Calculated properties

crystal; space group; case; functional; calculated E_g (direct) [eV]; measured
CaSeO4; #180; lattice fixed to that of CaSO4; HSE06@PBE; 6.181; -
NaLiTa2O6; #146; ε_biax = -2% in the (10-10) plane; HSE06@PBE; 5.223; -
WMoSe2Te2; #8; -; HSE06@PBE; 1.417; -
Al8Te4Se3S; #156; -; DFT (r2SCAN); 1.654; -
Zn2SSe; #115; +3% biaxial (001) strain at constant perpendicular cell length; HSE06@PBE; 2.239; -
SnPtS4; P2/m; at 4 GPa; HSE06@PBE; 0.946; -
PbSrSn2O6; P-6m2; at 1.5 GPa; HSE06@PBE; 4.149; -
LuAlO3; R32; -; optB86b-vdW; 4.239; -
4H-Si; P63/mmc; +3% biaxial strain in the (11-20) plane; PBE0; 2.458; unstrained Si (Fd-3m): smallest direct gap 3.5 eV (approximate value)
InAl3N4; #156; uniaxial [0001] strain of -3.6%; GW (G0W0@PBEsol); 2.918; -
zinc-blende AlP; -; +1.6% biaxial (111) strain at constant perpendicular cell length; hybrid DFT (HSE06); 3.639; unstrained AlP (F-43m): smallest direct gap 3.62 eV (experimental value from Madelung's handbook)
c-Na3SbS4; -; at 1 GPa; PBEsol+D3(BJ); 1.827; -